ZrMoRu2N2 (No. 99) by DFT-LDA -> mean atomic volume 12 Å^3/atom
Ca3GeO (No. 74) by MACE-MPA-0 (machine-learned potential) -> mean atomic volume 22 Å^3/atom; vs experimental value: Ca3GeO (Pm-3m): volume 21.14 Å³/atom (diffraction)
Ca2ZrTiO6 (No. 160) by rigid-ion Morse (force field) (remark: doubtful) -> mean atomic volume 13 Å^3/atom
hcp Fe (No. 194), +1.5% uniaxial strain along [11-20] by EAM (force field) -> mean atomic volume 12 Å^3/atom; vs experimental value: unstrained Fe (Im-3m): volume 11.78 Å³/atom (298 K, diffraction)
NaCdSb (Pnma) by SevenNet-0 (machine-learned potential) -> mean atomic volume 28 Å^3/atom
HfTi3Si2Ge2 (No. 6), +1% uniaxial strain along [100] by PET-OMAD-S (machine-learned potential) -> mean atomic volume 16 Å^3/atom
CsI (Fm-3m), +3% biaxial strain in the (001) plane by DFT (PBEsol) -> mean atomic volume 59 Å^3/atom; vs experimental value: unstrained CsI (Pm-3m): volume 47.62 Å³/atom (diffraction)
BaZnAsI (Pmm2) by MACE-MPA-0 (machine-learned potential) -> mean atomic volume 40 Å^3/atom
CsAuSe (No. 63), +0.75% biaxial strain in the (001) plane by r2SCAN meta-GGA -> mean atomic volume 37 Å^3/atom; vs experimental value: unstrained CsAuSe (Cmcm): volume 35.34 Å³/atom (diffraction)
La4O3S3 (P2/m), at 1.5 GPa by DFT (PBEsol) -> mean atomic volume 21 Å^3/atom
Zn2TeSe (No. 187), at 3 GPa by DFT (PBEsol) -> mean atomic volume 26 Å^3/atom
Pb2Cd2SnTe5 (No. 160), +0.75% biaxial strain in the (0001) plane by r2SCAN meta-GGA -> mean atomic volume 32 Å^3/atom
W2Mo (No. 164) by PET-MAD-S 1.6 (machine-learned potential) -> mean atomic volume 16 Å^3/atom
TaNbP4 (No. 8), +1.5% uniaxial strain along [100] by PET-OMat-S (machine-learned potential) -> mean atomic volume 16 Å^3/atom
PtNiSi (No. 194), at 7.5 GPa by PET-OMAD-S (machine-learned potential) -> mean atomic volume 12 Å^3/atom
Zr3Si5C8 (No. 156), +1% uniaxial strain along [0001] by SevenNet-l3i5 (machine-learned potential) -> mean atomic volume 13 Å^3/atom
NbSi3C2Ge2 (No. 38), at 2.5 GPa by GFN1-xTB (tight binding) (remark: doubtful: it relaxed to a cell whose proportions differ from the given one's by over 8%) -> mean atomic volume 16 Å^3/atom
galena (PbS) by DFT (PBEsol) -> mean atomic volume 26 Å^3/atom; vs experimental value: volume 26.15 Å³/atom (diffraction)
rhombohedral Sb (No. 166) by DFT (PBEsol) -> mean atomic volume 30 Å^3/atom; vs experimental value: volume 30.20 Å³/atom (diffraction)
TiSiO4 (No. 4) by r2SCAN meta-GGA -> mean atomic volume 20 Å^3/atom
NaCuClI (No. 123) by revPBE -> mean atomic volume 27 Å^3/atom
ScInAl2O6 (R3) by DFT (PBEsol) -> mean atomic volume 10 Å^3/atom
Na2ScNiF7 (No. 74) by PBE+U -> mean atomic volume 14 Å^3/atom
HfSiO4 (No. 216) by DFT (PBE) (remark: doubtful) -> mean atomic volume 23 Å^3/atom; vs experimental value: HfSiO4 (I41/amd): volume 10.73 Å³/atom (diffraction)
ScTaO4 (Cmc21), at 10 GPa by SevenNet-l3i5 (machine-learned potential) -> mean atomic volume 12 Å^3/atom
fluorite-type CoSi2 (No. 225), +1% biaxial strain in the (001) plane by DFT-LDA -> mean atomic volume 12 Å^3/atom; vs experimental value: unstrained CoSi2 (Fm-3m): volume 12.87 Å³/atom (diffraction)
NbCoPb (F-43m), +1.5% biaxial strain in the (110) plane by PET-OMAD-S (machine-learned potential) -> mean atomic volume 18 Å^3/atom
TiO2(B), +3% biaxial strain in the (001) plane by PET-OMat-S (machine-learned potential) -> mean atomic volume 13 Å^3/atom; vs experimental value: unstrained TiO2 (P42/mnm): volume 10.39 Å³/atom (300 K, diffraction)
SrCaSn2O6 (P4/mmm) by DFT (PBEsol) -> mean atomic volume 13 Å^3/atom
MgZnO2 (No. 99), +0.75% uniaxial strain along [001] by rigid-ion Morse (force field) -> mean atomic volume 9 Å^3/atom
La2Pd2ZnSn (No. 7), +1.2% biaxial strain in the (100) plane by DFT (PBEsol) -> mean atomic volume 23 Å^3/atom
LaHg2 (P6/mmm) by DFT (PBEsol) -> mean atomic volume 25 Å^3/atom; vs experimental value: volume 25.83 Å³/atom (diffraction)